[PBE0] chalcopyrite CdSnAs2 (I-42d): lattice constant a = 6.140 Å, lattice constant c = 12.011 Å [lab value: a = 6.089, c = 11.925 Å (chalcopyrite, 298 K)]
[PBE+D3] CsIO3 (R3m): lattice constant a = 6.617 Å, lattice constant c = 8.196 Å [lab value: a = 6.605 Å]
[BLYP] LiH (Fm-3m): lattice constant a = 4.026 Å [lab value: a = 4.08 Å (NaCl type, 298 K)]
[PBEsol] PbTaSe2 (P-6m2): lattice constant a = 3.423 Å, lattice constant c = 9.342 Å [lab value: a = 3.44, c = 9.35 Å (diffraction)]
[AM05] AlB2-type UB2: lattice constant a = 3.050 Å, lattice constant c = 3.964 Å [lab value: a = 3.131, c = 3.987 Å (AlB2 type)]
[vdW-DF2] BaZnF4 (Cmc21): lattice constant a = 4.320 Å, lattice constant b = 14.875 Å, lattice constant c = 5.995 Å [lab value: a = 4.191, b = 14.513, c = 5.836 Å (10 K, diffraction, on the paper's own axes)]
[revPBE+D3] Heusler Co2FeGe (Fm-3m): lattice constant a = 5.660 Å [lab value: a = 5.751 Å (polycrystal, XRD)]
[PBE0] dimorphite (As4S3) (Pnma) (remark: it relaxed far from the starting structure): lattice constant a = 9.707 Å, lattice constant b = 8.600 Å, lattice constant c = 11.313 Å [lab value: a = 11.21, b = 9.9, c = 6.58 Å (diffraction, on the paper's own axes)]
[revPBE+D3] RuIn3 (P42/mnm): lattice constant a = 7.014 Å, lattice constant c = 7.210 Å [lab value: a = 6.995, c = 7.236 Å (powder X-ray diffraction)]
[revPBE] La10OSe14 (I41/acd): lattice constant a = 16.124 Å, lattice constant c = 21.355 Å [lab value: a = 15.888, c = 21.014 Å (153 K, diffraction)]
[r2SCAN] rock-salt YN (Fm-3m): lattice constant a = 4.896 Å [lab value: a = 4.894 Å (powder)]
[HSE06] wurtzite CdS (P63mc): lattice constant a = 4.173 Å, lattice constant c = 6.764 Å [lab value: a = 4.14, c = 6.75 Å (wurtzite)]